Formula	Space group	Theory	Electronic band gap at the r2SCAN+SOC level [eV]	lab value
C11H13N3O3	P-1	r²SCAN + SOC	4.17	-
orthorhombic AuLaCaTe3	#63	r²SCAN + SOC	0.88	-
anti-K2NiF4-type K4OBr2	-	r²SCAN + SOC	1.40	-
monoclinic C4H4N2	#14	r²SCAN + SOC	2.76	-
monoclinic C6H6CuIN2O	#14	r²SCAN + SOC	0.70	-
monoclinic CsH3PO3F	#14	r²SCAN + SOC	7.42	-
KScSiSe4	P21/m	r²SCAN + SOC	1.67	-
monoclinic PtTeSe4	#12	r²SCAN + SOC	0.15	-
pavonite (Bi3AgS5)	-	r²SCAN + SOC	0.35	band gap = 0.6 eV (polycrystal, 295 K, diffuse reflectance absorption edge)
tetragonal Nb2AcRbO7	#123	r²SCAN + SOC	1.97	-
RbAlP2Se7	C2	r²SCAN + SOC	1.84	-
trigonal InCaTlCl6	#163	r²SCAN + SOC	3.58	-
triclinic GaHgCl4	#2	r²SCAN + SOC	3.17	-
monoclinic SnSi7N10	#7	r²SCAN + SOC	3.07	-
BaAs2O6	P63/mcm	r²SCAN + SOC	4.30	-
orthorhombic LiCs2PS4	#70	r²SCAN + SOC	3.11	-
monoclinic (H3O)2C2O2N8	#12	r²SCAN + SOC	3.30	-
monoclinic Cs2H2TeSe	#6	r²SCAN + SOC	2.63	-
eta-uranium(VI) oxide	-	r²SCAN + SOC	1.82	UO3 (Pm-3m): band gap = 2.17 eV (experimental value quoted from Idriss)
orthorhombic AuLi2NaO2	#58	r²SCAN + SOC	2.69	-
trigonal FrLaSe2O8	#147	r²SCAN + SOC	4.90	-
orthorhombic PdCs2I3Br	#38	r²SCAN + SOC	1.17	-
orthorhombic PaNaSe2S	#63	r²SCAN + SOC	1.31	-
tetragonal SnTlCsCl4	#107	r²SCAN + SOC	1.67	-